Within HSE06, Mg4ZnCdS6 (space group C2, no. 5) is found to have a computed band-gap energy of 2.36 eV.

Within HSE06, ordered Zn2S0.5Se0.5Po (space group I-42m, no. 121) (under uniaxial strain of +3% in the [110] direction) is found to have a computed band-gap energy of 0.87 eV.

SiZr3O8 (space group P-4m2) was studied in PBEsol, where its computed band-gap energy equals 1.73 eV.

Within OFR2, HfBi2 (space group Pnma) is found to have a computed band-gap energy of 0.00 eV.

Within RS-DDH, ordered Zr0.5Ti0.5O2 (space group P-421m, no. 113) (under uniaxial strain of -1% in the [001] direction) is found to have a computed band-gap energy of 3.91 eV. Experiment gives unstrained Zr0.5Ti0.5O2 (alloy, Pbcn) a band gap of 3.65 eV (diffuse reflectance at room temperature).

SnPt3S8 (space group P-3m1) was studied in LDA, where its computed band-gap energy equals 0.38 eV.

Within vdW-DF2, Nb2C (space group P-3m1, no. 164) is found to have a computed band-gap energy of 0.00 eV. Experimentally, NbC0.5 (alloy, orthorhombic) has a band gap of 0 eV (a metal, no gap).

Within HSE03, stannite Cu2ZnSnS4 is found to have a computed band-gap energy of 1.10 eV.

Within HSE06, NiCo6Ag (space group P4/mmm, no. 123) (at 6 GPa) (remark: doubtful: the cell isn't fully relaxed) is found to have a computed band-gap energy of 0.00 eV.

Within HSE06, SrMg2NiF8 (space group P2/m, no. 10) (up-up-down spin configuration) is found to have a computed band-gap energy of 6.43 eV.

SnSi6C3 (space group R3m) was studied in r2SCAN+rVV10, where its computed band-gap energy equals 0.00 eV.

Within HSE06+D3, W2HfS5Te (space group Cm, no. 8) is found to have a computed band-gap energy of 0.78 eV.